First-principles data

compound; symmetry; system; measured; method; remark; result
Nb2RuIrO8; Imm2; -; -; r2SCAN; -; "lattice constant a 6.788 Å; lattice constant b 6.796 Å; lattice constant c 5.883 Å; density 7.429 g/cm³; mean distance to the nearest neighbour 1.969 Å"
PdNb5TiTa; Immm, no. 71; uniaxial [100] strain of -2.4%; -; r2SCAN; -; "lattice constant a 6.323 Å; lattice constant b 6.594 Å; lattice constant c 6.622 Å; density 9.621 g/cm³; mean distance to the nearest neighbour 2.821 Å; shortest distance from Pd to its first shell of neighbours 2.821 Å"
NbHf2S5Te; Cm, no. 8; uniaxial [100] strain of -0.5%; -; r2SCAN+D3(BJ); -; "lattice constant a 18.56 Å; lattice constant b 3.573 Å; lattice constant c 6.149 Å; density 6.011 g/cm³; mean distance to the nearest neighbour 2.533 Å; shortest distance from S to its first shell of neighbours 2.481 Å"
body-centered cubic sulfur hexafluoride; -; at 6 gigapascals; "SF6 (Im-3m) at ambient pressure: a = 5.89 Å (190 K, neutron powder diffraction); SF6 (phase not stated) at ambient pressure: density 2.863 g/cm³ (77.95 K)"; HSE06+D3; doubtful: the pseudopotential, basis or grid may have caused an error; "lattice constant a 5.384 Å; density 3.108 g/cm³"
Ge4SiC3; Pmm2, no. 25; at 2 gigapascals; -; r2SCAN+rVV10; -; "lattice constant a 3.358 Å; lattice constant b 6.563 Å; lattice constant c 5.937 Å; density 4.500 g/cm³; mean distance to the nearest neighbour 1.906 Å; shortest distance from Si to its first shell of neighbours 1.921 Å"
LiAgMoO4; I-4; -; -; PBEsol; -; "lattice constant a 5.025 Å; lattice constant c 8.532 Å; density 4.236 g/cm³; mean distance to the nearest neighbour 1.876 Å"
MoNbSe4; P-3m1, no. 164; -; -; r2SCAN+D3(BJ); -; "lattice constant a 3.380 Å; lattice constant c 25.80 Å; density 6.570 g/cm³; mean distance to the nearest neighbour 2.561 Å; shortest distance from Mo to its first shell of neighbours 2.542 Å; longest distance from Mo to its first shell of neighbours 2.543 Å"
Rb3SbF6; R3, no. 146; -; -; HSE06; -; "lattice constant a 6.868 Å; lattice constant c 15.72 Å; density 3.819 g/cm³; mean distance to the nearest neighbour 2.350 Å"
Hf2N; I41/amd; -; -; r2SCAN; -; "lattice constant a 4.445 Å; lattice constant c 9.369 Å; density 13.31 g/cm³; mean distance to the nearest neighbour 2.210 Å; shortest distance from Hf to its first shell of neighbours 2.210 Å; longest distance from Hf to its first shell of neighbours 2.227 Å"
TlHF2; P63/mmc; -; -; HSE06; -; "lattice constant a 4.358 Å; lattice constant c 9.904 Å; density 4.962 g/cm³; mean distance to the nearest neighbour 1.563 Å"
Al9NbTi2; C2/m, no. 12; -; -; r2SCAN; -; "lattice constant a 9.393 Å; lattice constant b 3.820 Å; lattice constant c 11.47 Å; density 3.813 g/cm³; mean distance to the nearest neighbour 2.699 Å; β of the conventional cell 114.1 °"
In2Sr6O; Fm-3m, no. 225; uniaxial [111] strain of +1%; -; r2SCAN; -; "lattice constant a 10.70 Å; density 4.182 g/cm³; mean distance to the nearest neighbour 2.843 Å; shortest distance from Sr to its first shell of neighbours 2.578 Å; longest distance from Sr to its first shell of neighbours 2.578 Å; mean transverse strain -0.175 %"
TiP2O6F2; P-3m1; -; -; r2SCAN+D3(BJ); -; "lattice constant a 5.235 Å; density 2.957 g/cm³; mean distance to the nearest neighbour 1.550 Å"
SrCaAu2Ga2; P-3m1; -1% uniaxial strain along [0001]; -; r2SCAN; -; "lattice constant a 4.573 Å; lattice constant c 7.654 Å; density 7.919 g/cm³; mean distance to the nearest neighbour 2.849 Å; shortest distance from Ca to its first shell of neighbours 3.126 Å; longest distance from Ca to its first shell of neighbours 3.128 Å"
Ti8AgPdZn2; I4/mmm; +0.5% uniaxial strain along [001]; -; r2SCAN; -; "lattice constant a 4.224 Å; lattice constant c 21.93 Å; density 6.180 g/cm³; mean distance to the nearest neighbour 2.777 Å; shortest distance from Ag to its first shell of neighbours 2.831 Å; longest distance from Ag to its first shell of neighbours 2.987 Å"
ZrSn2S3Te3; P3m1, no. 156; uniaxial [11-20] strain of +1.6%; -; r2SCAN+rVV10; -; "lattice constant a 3.864 Å; lattice constant c 19.07 Å; density 5.381 g/cm³; mean distance to the nearest neighbour 2.731 Å; shortest distance from Sn to its first shell of neighbours 2.616 Å; longest distance from Sn to its first shell of neighbours 2.905 Å"
Cu4AuRh; Pmmm, no. 47; -; -; r2SCAN; -; "lattice constant a 2.763 Å; lattice constant b 3.390 Å; lattice constant c 8.325 Å; density 11.80 g/cm³; mean distance to the nearest neighbour 2.558 Å; shortest distance from Au to its first shell of neighbours 2.670 Å"
ZnCo2Lu3; P4/mmm, no. 123; -; -; PBEsol; -; "lattice constant a 3.243 Å; lattice constant c 10.12 Å; density 11.05 g/cm³; mean distance to the nearest neighbour 2.803 Å"
Cu2InAlS2Se2; P1; at 3 GPa; -; HSE06; -; "lattice constant a 5.509 Å; lattice constant b 5.513 Å; lattice constant c 6.708 Å; density 4.900 g/cm³; mean distance to the nearest neighbour 2.317 Å; shortest distance from Al to its first shell of neighbours 2.250 Å"
VAu5Ag2; I4/mmm; -; -; r2SCAN; -; "lattice constant a 4.126 Å; lattice constant c 16.14 Å; density 15.13 g/cm³; mean distance to the nearest neighbour 2.865 Å"
SnGeSe3; P-31m, no. 162; -; -; r2SCAN+rVV10; -; "lattice constant a 6.679 Å; lattice constant c 6.710 Å; density 5.487 g/cm³; mean distance to the nearest neighbour 2.469 Å"
Co2CuFeLa4Ge8; Cm, no. 8; biaxial ε∥ = -3%, (001) plane; -; r2SCAN; -; "lattice constant a 8.406 Å; lattice constant b 8.232 Å; lattice constant c 8.925 Å; density 7.601 g/cm³; mean distance to the nearest neighbour 2.554 Å; shortest distance from La to its first shell of neighbours 3.122 Å"
Sn3Pt2; P63/mmc, no. 194; -; a = 4.334, c = 12.96 Å (hexagonal, X-ray diffraction); r2SCAN; -; "lattice constant a 4.372 Å; lattice constant c 13.08 Å; density 11.45 g/cm³; mean distance to the nearest neighbour 2.733 Å; shortest distance from Pt to another atom 2.694 Å"
Al9NiRu2Ti4; P4mm, no. 99; uniaxial [001] strain of +2%; -; r2SCAN; -; "lattice constant a 3.876 Å; lattice constant c 15.80 Å; density 4.862 g/cm³; mean distance to the nearest neighbour 2.693 Å; shortest distance from Ni to its first shell of neighbours 2.643 Å; longest distance from Ni to its first shell of neighbours 2.741 Å"
InNi2CoSb; P-6m2, no. 187; -; -; r2SCAN; -; "lattice constant a 4.139 Å; lattice constant c 5.153 Å; density 8.967 g/cm³; mean distance to the nearest neighbour 2.470 Å; shortest distance from In to its first shell of neighbours 2.577 Å; longest distance from In to its first shell of neighbours 2.734 Å"
CuHf2Sb3; P-4m2; -; a = 3.922, c = 8.595 Å (diffraction); r2SCAN; -; "lattice constant a 3.904 Å; lattice constant c 8.547 Å; density 10.02 g/cm³; mean distance to the nearest neighbour 2.870 Å"
LaMg2As2; P-3m1, no. 164; -; -; r2SCAN; -; "lattice constant a 4.371 Å; lattice constant c 7.267 Å; density 4.659 g/cm³; mean distance to the nearest neighbour 2.741 Å; shortest distance from La to its first shell of neighbours 3.156 Å; longest distance from La to its first shell of neighbours 3.156 Å"
SnRh2Np2; P4/mbm, no. 127; uniaxial [001] strain of +2%; -; PBEsol; -; "lattice constant a 7.382 Å; lattice constant c 3.640 Å; density 13.37 g/cm³; mean distance to the nearest neighbour 2.766 Å; shortest distance from Rh to its first shell of neighbours 2.743 Å; longest distance from Rh to its first shell of neighbours 2.898 Å"
ZnCd5S5Te; P3m1, no. 156; -; -; PBEsol; -; "lattice constant a 4.133 Å; lattice constant c 20.50 Å; density 5.013 g/cm³; mean distance to the nearest neighbour 2.499 Å"
ZnCuNiY; R3m, no. 160; -; -; r2SCAN; -; "lattice constant a 4.160 Å; lattice constant c 13.52 Å; density 6.798 g/cm³; mean distance to the nearest neighbour 2.520 Å; shortest distance from Ni to its first shell of neighbours 2.431 Å; longest distance from Ni to its first shell of neighbours 2.981 Å"
LiCrS2; C2/m; -; LiCrS2 (ordered NiAs type, P-3m1): density 3.26 g/cm³ (X-ray density, X-ray diffraction); PBEsol; -; "lattice constant a 5.827 Å; lattice constant b 3.447 Å; lattice constant c 5.985 Å; density 3.399 g/cm³; mean distance to the nearest neighbour 2.423 Å; β of the conventional cell 90.43 °"
Ti3SnPb2O9; Cmmm, no. 65; -; -; r2SCAN; -; "lattice constant a 5.563 Å; lattice constant b 16.69 Å; lattice constant c 3.933 Å; density 7.466 g/cm³; mean distance to the nearest neighbour 2.127 Å"